compound, space group, method, result, measured
RbMnGaF6, P312, r²SCAN+U, Mn atomic magnetic moment μ(Mn) 4.28 μB, -
Th(SeO3)(SeO4), P2_1/c, r²SCAN, atomic volume 15.0 Å³/atom, -
CsKNp2O7, P4/mmm, r²SCAN shifted to the HSE06 gap, "E_onset (direct absorption, α = 1/μm) 3.90 eV; calculated onset–gap separation (E_onset − E_gap) 0.71 eV; E_onset (direct absorption, α = 10/μm) 3.98 eV; absorption coefficient at 589 nm from direct transitions 0.00 per μm; ideal solar cell efficiency for a 0.5 μm thick absorber with direct absorption only 0.4 %", -
ThRh2, P6_3/mmc, r²SCAN, atomic volume 18.9 Å³/atom, volume = 18.09 Å³/atom (diffraction)